When BaBiO3 (C2/m) is measured, the volume is 16.51 Å³/atom (diffraction). At the r2SCAN level, monoclinic barium bismuthate in C2/m, No. 12 shows a volume per atom of 16.6 A^3/atom.